Simulation summary

- Li<sub>3</sub>MgLa<sub>2</sub>Pd<sub>4</sub> [C222, no. 21]: r²SCAN volume 20.1 Å³/atom
- ScTaAg [P4/nmm, no. 129]: PBEsol energy of formation -0.11 eV/atom
- L12 VIr<sub>3</sub>, P = 9 GPa: CHGNet 0.3.0 (machine-learned potential) volume 13.7 Å³/atom; vs expt.: VIr3 (Pm-3m) at ambient pressure: volume = 13.85 Å³/atom (diffraction)
- BaAl2O4 [P6322], +3.6% shear strain between [1-100] and [0001]: DD-PBE0 calculated smallest direct gap 7.511 eV; vs expt.: BaAl2O4 (P63): optical gap = 6.5 eV (roughly, at 10 K, by ultraviolet excitation spectroscopy, on a powder)
- vacancy-ordered double perovskite Rb2TeBr6 [Fm-3m]: PBEsol+D3(BJ) hole mass (harmonic mean over directions) 1.088 m_e
- Ge2SnTe4 [C2/m]: PBEsol lattice constant a 15.90 Å, lattice constant b 4.024 Å, lattice constant c 7.069 Å, density 6.335 g/cm³, mean distance to the nearest neighbour 2.896 Å, β of the conventional cell 116.1 °
- cinnabar HgTe, +1.2% [11-20]/[0001] shear strain: HSE06 mean distance to the nearest neighbour 2.696 Å, shortest distance from Hg to its first shell of neighbours 2.692 Å, longest distance from Hg to its first shell of neighbours 2.703 Å
- YWN<sub>3</sub> [P2<sub>1</sub>/m, no. 11]: r²SCAN calculated band gap 1.75 eV
- rhombohedral graphite (C), P = 1.5 GPa: LDA lowest optical phonon at the zone centre (negative if imaginary) 819.0 cm⁻¹
- ScAgGa [P-6m2]: PBEsol elastic constant C13 56.91 GPa, elastic constant C33 118.9 GPa, elastic constant C44 45.57 GPa, Drude plasma energy (mean over directions) 5.159 eV, Drude plasma energy (in the basal plane) 4.123 eV, Drude plasma energy (along c) 6.772 eV
- Mn<sub>5</sub>Ni [P-62m, no. 189]: PBEsol energy of formation -0.05 eV/atom
- NiAs-type ScTe, (11-20) plane strained biaxially by +2%, remaining dimensions unchanged: TPSS density of states within about 0.2 eV of the Fermi level 0.863 states/eV per atom, mean Fermi velocity 2.831 10⁵ m/s
- Cd<sub>2</sub>MgS<sub>2</sub>Te [Imm2, no. 44]: PET-OMAD-S (machine-learned potential) lowest optical phonon at the zone centre (negative if imaginary) 42.82 cm⁻¹, mean lattice thermal conductivity at 300 K 4.972 W/(m K), mean lattice thermal conductivity at 300 K with a single isotope of each element 5.101 W/(m K)
- Sr2AgZn [Fm-3m]: MACE-MPA-0 (machine-learned potential) bulk modulus 23 GPa
- Zn<sub>4</sub>S<sub>2</sub>SeTe [Pm, no. 6], ε = +1.6% along [100], all other strain components zero: r²SCAN static permittivity 9.6
- CsFeF<sub>6</sub> [R-3m, no. 166]: r²SCAN+rVV10 hole mass (harmonic mean over directions) 4.816 m_e, largest spin moment on one atom 2.407 μB
- RbLiCdO2 [P3m1]: r²SCAN+D4 mean electron mass 0.31 m_e
- HfTiHg [P4/nmm]: r²SCAN (remark: without LO-TO splitting) top optical phonon 244 cm-1
- Li3BrI2 [I4/mmm]: PBEsol calculated band gap 4.30 eV
- In<sub>3</sub>GaS<sub>4</sub>Te<sub>2</sub> [Cm, no. 8]: LDA energy of formation -0.49 eV/atom
- Rh<sub>5</sub>Pb<sub>3</sub> [Cmmm, no. 65]: PET-OMat-S (machine-learned potential) (remark: without LO-TO splitting) top optical phonon 187 cm-1
- MgScCuZn [F-43m, no. 216]: HSE06 elastic constant C44 64.81 GPa, Poisson's ratio (Hill average) 0.249, longitudinal speed of sound in a polycrystal 5.255 km/s, transverse speed of sound in a polycrystal 3.039 km/s, elastic Debye temperature 389.5 K
- Sc<sub>4</sub>SnB<sub>2</sub>Se [P-6m2, no. 187]: PBEsol density of states within about 0.2 eV of the Fermi level 0.624 states/eV per atom
- Rh<sub>6</sub>ZnAgGa<sub>4</sub> [I4/mmm, no. 139]: HSE06 volume 13.8 Å³/atom
- CuAu-I ordered InGaAs2 [P-4m2], +3% uniaxial strain along [001]: PBEsol volume 25.6 Å³/atom
- L21 AuAgZn<sub>2</sub>, lattice fixed to that of ScAgZn<sub>2</sub>: r²SCAN phonon-limited resistivity at 300 K 10.7 μΩ cm
- rocksalt CdS: MS-B86bl volume 20.7 Å³/atom; vs expt.: CdS (F-43m): volume = 24.81 Å³/atom (diffraction)
- Ba4S3O [C2/m]: PBEsol bulk modulus 47 GPa
- HfS [I4<sub>1</sub>md, no. 109], (001) in-plane biaxial strain of -2%: WC calculated band gap 0.00 eV
- In<sub>2</sub>GeS [I-42d, no. 122]: HISS+SOC volume 27.2 Å³/atom
- AgGeSiP3 [P1]: SG4 calculated band gap 0.00 eV
- HfNiTi<sub>2</sub>Si<sub>4</sub> [Pm, no. 6]: PBEsol energy of formation -0.60 eV/atom